First-principles data

formula & space group & case & method & result & measured \\
\hline
ZnSiN$_2$ & R$\bar{3}$m, #166 & under biaxial strain of -2% in the (0001) plane & DFT (PBE) & cell length a 2.787 Å; unit cell dimension c 15.21 Å; density 5.918 g/cm³; average distance from each atom to its closest neighbor 1.980 Å; min. Si–1NN distance 1.904 Å; largest Si–ligand distance in the first coordination shell 1.904 Å & - \\
CdNiV$_2$O$_6$ & P1, #1 & - & PBE+U & cell length a 5.104 Å; cell parameter along the b axis 5.217 Å; unit cell dimension c 5.616 Å & - \\
In2GaSeS3 & P3m1 & +3% uniaxial strain along [11-20] & r2SCAN+D3(BJ) & cell length a 3.923 Å; unit cell dimension c 12.69 Å; density 4.553 g/cm³; average distance from each atom to its closest neighbor 2.459 Å; min. S–1NN distance 2.308 Å; largest S–ligand distance in the first coordination shell 2.727 Å & - \\
MoAsI & R3m, #160 & under uniaxial strain of +2% in the [1$\bar{1}$00] direction & PBE+D3(BJ) & cell length a 3.452 Å; unit cell dimension c 18.97 Å; density 7.671 g/cm³; average distance from each atom to its closest neighbor 2.621 Å; min. As–1NN distance 2.554 Å; largest As–ligand distance in the first coordination shell 2.566 Å & - \\
Ge3N4 & P31c & - & DFT (PBEsol) & cell length a 8.228 Å; unit cell dimension c 5.950 Å; density 5.215 g/cm³; average distance from each atom to its closest neighbor 1.835 Å; min. Ge–1NN distance 1.828 Å; largest Ge–ligand distance in the first coordination shell 1.852 Å & a = 8.202, c = 5.941 Å (α), density = 5.25 g/cm³ (α) \\
SiO$_2$ & C2/c, #15 & under uniaxial strain of -1.5% in the [001] direction & DFT (PBE) & cell length a 8.994 Å; cell parameter along the b axis 4.995 Å; unit cell dimension c 8.823 Å; density 2.168 g/cm³; average distance from each atom to its closest neighbor 1.620 Å; min. O–1NN distance 1.614 Å & unstrained SiO2 (amorphous, fused quartz fiber): density = 2.2 g/cm³ \\
V$_2$WMoTe$_8$ & Pmm2, #25 & under biaxial strain of -1.5% in the (010) plane & rev-vdW-DF2 & cell length a 3.508 Å; cell parameter along the b axis 13.74 Å; unit cell dimension c 6.083 Å; density 7.944 g/cm³; average distance from each atom to its closest neighbor 2.683 Å; min. Te–1NN distance 2.667 Å & - \\
TiCu & Amm2, #38 & under uniaxial strain of -1% in the [100] direction & r2SCAN meta-GGA & cell length a 4.379 Å; cell parameter along the b axis 2.760 Å; unit cell dimension c 14.17 Å; density 6.483 g/cm³; average distance from each atom to its closest neighbor 2.612 Å; min. Cu–1NN distance 2.521 Å & unstrained TiCu (amorphous): density = 6.25 g/cm³ \\
GaAlN2 & Pm & -2.4% biaxial strain in the (010) plane & DFT (PBEsol) & cell length a 7.276 Å; cell parameter along the b axis 3.202 Å; unit cell dimension c 7.278 Å; density 4.896 g/cm³; average distance from each atom to its closest neighbor 1.888 Å; min. Ga–1NN distance 1.914 Å & - \\
NaRh3Cr2O8 & R3m & - & PBE+U & cell length a 6.273 Å; unit cell dimension c 14.60 Å & - \\
MgTe & P6$_3$/mmc, #194 & under 6 GPa & DFT-LDA & cell length a 4.650 Å; unit cell dimension c 5.809 Å; density 4.637 g/cm³; average distance from each atom to its closest neighbor 2.685 Å; min. Mg–1NN distance 2.685 Å; largest Mg–ligand distance in the first coordination shell 2.904 Å & MgTe (wurtzite, P63mc) at ambient pressure: density = 3.85 g/cm³ \\
ordered GeS$_{0.25}$Se$_{0.75}$ & Pm, #6 & - & rev-vdW-DF2 & cell length a 4.373 Å; cell parameter along the b axis 3.842 Å; unit cell dimension c 10.93 Å; density 5.060 g/cm³; average distance from each atom to its closest neighbor 2.541 Å; angle between the a and c axes of the conventional cell 90.32 degrees & - \\
SrPbHf$_2$O$_6$ & Amm2, #38 & - & DFT (PBEsol) & cell length a 4.134 Å; cell parameter along the b axis 8.174 Å; unit cell dimension c 8.157 Å; density 9.011 g/cm³; average distance from each atom to its closest neighbor 2.152 Å & - \\
Co$_2$FeSi & Fm$\bar{3}$m, #225 & - & DFT (PBEsol) & cell length a 5.551 Å; density 7.835 g/cm³; average distance from each atom to its closest neighbor 2.404 Å & a = 5.658 Å (L2_1) \\
Na3Er3NiAs4 & P63mc & - & DFT (PBE) & cell length a 9.095 Å; unit cell dimension c 6.895 Å & - \\
PtNiO4 & C2/m & - & PBE+D3(BJ) & cell length a 8.895 Å; cell parameter along the b axis 2.997 Å; unit cell dimension c 5.168 Å; density 7.843 g/cm³; average distance from each atom to its closest neighbor 1.927 Å; angle between the a and c axes of the conventional cell 102.4 degrees & - \\
GaVC2 & P3m1 & - & DFT (PBEsol) & cell length a 3.394 Å; density 5.095 g/cm³; average distance from each atom to its closest neighbor 1.948 Å; largest Ga–ligand distance in the first coordination shell 2.100 Å & - \\
Ge8SSe7 & Cm & +2.4% biaxial strain in the (001) plane & rev-vdW-DF2 & cell length a 8.999 Å; cell parameter along the b axis 7.902 Å; unit cell dimension c 10.81 Å; density 5.035 g/cm³; average distance from each atom to its closest neighbor 2.553 Å; min. S–1NN distance 2.443 Å & - \\
PbSi3C2Ge2 & P3m1 & at 6 GPa & rev-vdW-DF2 & cell length a 3.134 Å; unit cell dimension c 14.64 Å; density 6.145 g/cm³; average distance from each atom to its closest neighbor 2.137 Å & - \\
Ba$_2$BiSbS$_6$ & C2/m, #12 & under uniaxial strain of +4.5% in the [100] direction & DFT (PBE) & cell length a 13.05 Å; cell parameter along the b axis 7.202 Å; unit cell dimension c 7.489 Å; density 4.730 g/cm³; average distance from each atom to its closest neighbor 2.695 Å; min. Bi–1NN distance 2.754 Å & - \\
Ta3AlC2 & P63/mmc & -0.75% uniaxial strain along [0001] & r2SCAN meta-GGA & cell length a 3.095 Å; unit cell dimension c 19.06 Å; density 12.47 g/cm³; average distance from each atom to its closest neighbor 2.299 Å; min. Al–1NN distance 2.834 Å; largest Al–ligand distance in the first coordination shell 3.095 Å & unstrained Ta3AlC2 (P63/mmc): a = 3.09, c = 19.16 Å, density = 12.2 g/cm³ (theoretical density from lattice parameters) \\
TiNb$_2$N$_3$ & I4/mmm, #139 & - & DFT (PBE) & cell length a 3.091 Å; unit cell dimension c 13.09 Å; density 7.323 g/cm³; average distance from each atom to its closest neighbor 2.149 Å; min. N–1NN distance 2.111 Å; largest N–ligand distance in the first coordination shell 2.232 Å & - \\
GdPdSn & Pnma, #62 & - & PBE+U & cell length a 7.344 Å; cell parameter along the b axis 4.665 Å; unit cell dimension c 8.025 Å & a = 7.254, b = 4.608, c = 7.925 Å (diffraction, on the paper's own axes) \\
Hf$_{2}$SrBaO$_{6}$ & P4/mmm, No. 123 & at 9 GPa & r2SCAN meta-GGA & cell length a 4.072 Å; unit cell dimension c 8.143 Å; density 8.339 g/cm³; average distance from each atom to its closest neighbor 2.196 Å; min. Hf–1NN distance 2.011 Å; largest Hf–ligand distance in the first coordination shell 2.061 Å & - \\
K2Co6O7 & Pnnm & - & PBE+U & cell length a 10.87 Å; cell parameter along the b axis 11.01 Å; unit cell dimension c 3.375 Å & - \\
Ti$_2$CN & P4/mmm, #123 & - & DFT (PBEsol) & cell length a 3.004 Å; unit cell dimension c 4.249 Å; density 5.275 g/cm³; average distance from each atom to its closest neighbor 2.124 Å; min. Ti–1NN distance 2.124 Å; largest Ti–ligand distance in the first coordination shell 2.124 Å & - \\
gamma-TiFeH$_2$ & Cmmm, #65 & under biaxial strain of -0.8% in the (001) plane & DFT (PBE) & cell length a 6.084 Å; cell parameter along the b axis 6.971 Å; unit cell dimension c 2.797 Å; density 5.920 g/cm³; average distance from each atom to its closest neighbor 1.832 Å; min. H–1NN distance 1.763 Å & unstrained TiFeH2 (phase not stated): density = 5.47 g/cm³ \\
ordered Mg$_{0.5}$Zn$_{0.5}$O & P3m1, #156 & - & DFT (PBE) & cell length a 3.298 Å; unit cell dimension c 5.203 Å; density 4.122 g/cm³; average distance from each atom to its closest neighbor 1.995 Å; min. Zn–1NN distance 2.005 Å; largest Zn–ligand distance in the first coordination shell 2.006 Å & - \\
KNiMo$_2$O$_8$ & P$\bar{3}$m1, #164 & - & PBE+U & cell length a 5.780 Å; unit cell dimension c 7.224 Å & - \\
HfNbSe$_4$ & - & 2D sheet, uniaxial ΔL/L$_0$ = +1% along the in-plane direction orthogonal to a shortest lattice vector & DFT (PBEsol) & cell length a 3.542 Å; cell parameter along the b axis 6.236 Å; average distance from each atom to its closest neighbor 2.610 Å; geometric thickness (center to center of the outermost atoms) 3.254 Å; min. Nb–1NN distance 2.604 Å; largest Nb–ligand distance in the first coordination shell 2.606 Å & - \\
HfMoN$_2$ & P$\bar{6}$m2, #187 & under biaxial strain of +0.75% in the (0001) plane & DFT (PBEsol) & cell length a 3.000 Å; unit cell dimension c 5.480 Å; density 11.76 g/cm³; average distance from each atom to its closest neighbor 2.187 Å; min. Hf–1NN distance 2.254 Å; largest Hf–ligand distance in the first coordination shell 2.254 Å & - \\
In4TeSe2S & Fmm2 & -3% biaxial strain in the (001) plane & r2SCAN meta-GGA & cell length a 6.633 Å; cell parameter along the b axis 11.31 Å; unit cell dimension c 12.00 Å; density 5.733 g/cm³; average distance from each atom to its closest neighbor 2.765 Å; min. In–1NN distance 2.489 Å & - \\